CaReF6 (calcium rhenium fluoride) (space group R-3) was studied in DFT (PBEsol) (remark: doubtful: this method may have relaxed the cell to another structure than the given one), where its volume per atom equals 18 Å3/atom. Within HSE06 hybrid DFT, MgTiPt6 intermetallic (space group P4/mmm) is found to have a volume per atom of 15 Å3/atom. Ga2AlN2As (space group P3m1) was studied in PET-MAD-S 1.6 (machine-learned potential), where its volume per atom equals 14 Å3/atom. CdSn2As2 (cadmium tin arsenide) (space group R-3m) was studied in r²SCAN+rVV10, where its volume per atom equals 24 Å3/atom. NiAs-type BaO (space group P63/mmc) (-2% biaxial strain in the (10-10) plane) was studied in PET-OMAD-S+D3(BJ) (machine-learned potential), where its volume per atom equals 19 Å3/atom. Within SevenNet-l3i5 (machine-learned potential), ZrZnGe2 (zirconium zinc germanide) (space group P4/nmm) is found to have a volume per atom of 18 Å3/atom. Within MS2, BaAg2Al (space group R-3m) is found to have a volume per atom of 27 Å3/atom. Within DFT (PBEsol), Ag2SbGaO4 (space group P-3m1) is found to have a volume per atom of 14 Å3/atom. BaAu (space group P63/mmc) was studied in HSE06 hybrid DFT, where its volume per atom equals 42 Å3/atom. As measured, BaAu (Pnma) has a volume of 32.83 Å³/atom (diffraction). Within SevenNet-0 (machine-learned potential), Ru2Cu2Zn3Cd intermetallic (space group Fmmm) ((001) plane strained biaxially by -1%) (remark: doubtful: it relaxed to a cell whose proportions differ from the given one's by over 8%) is found to have a volume per atom of 14 Å3/atom. LaIrAl6 intermetallic (space group P4/mmm) was studied in DFT-LDA, where its volume per atom equals 19 Å3/atom. Within PET-OMat-S (machine-learned potential), NiPt4 intermetallic (space group C2/m) is found to have a volume per atom of 15 Å3/atom. YScN2 (space group P3m1) was studied in DFT (PBEsol), where its volume per atom equals 13 Å3/atom. Within DFT-LDA, KNaAl2Si2 (space group P4mm) is found to have a volume per atom of 22 Å3/atom. W2SiP (space group P4mm) was studied in DFT-LDA, where its volume per atom equals 14 Å3/atom. Within r2SCAN meta-GGA, TiVMo6 intermetallic (space group P4/mmm) is found to have a volume per atom of 15 Å3/atom. Within r²SCAN+D3(BJ)-ATM+SOC, Sc6Bi2SbS3 (space group C2/m) (+1.6% uniaxial strain parallel to [010]) is found to have a volume per atom of 22 Å3/atom. Within HSE06 hybrid DFT, Rh2O3(II)-type Ga2O3 ((010) plane strained biaxially by +1%) is found to have a volume per atom of 9 Å3/atom. In experiments on unstrained Ga2O3 (C2/m), the volume is 10.44 Å³/atom (273 K, diffraction). CuScCl4 (space group I-4) was studied in r²SCAN+D3(BJ)+SOC, where its volume per atom equals 25 Å3/atom. Within EAM (force field), Nb (space group Fddd) is found to have a volume per atom of 18 Å3/atom. Experiment gives Nb (Im-3m) a volume of 18.56 Å³/atom (diffraction). Within MS0, YRhNi intermetallic (space group Imma) is found to have a volume per atom of 16 Å3/atom. SrSn2SbAs (space group C2/m) was studied in r2SCAN meta-GGA, where its volume per atom equals 30 Å3/atom. Within DFT (PBEsol), Cs2LiAlCl6 (space group Fm-3m) is found to have a volume per atom of 25 Å3/atom. Ni5PtCo2 intermetallic (space group I4/mmm) was studied in PET-OMat-S (machine-learned potential), where its volume per atom equals 12 Å3/atom.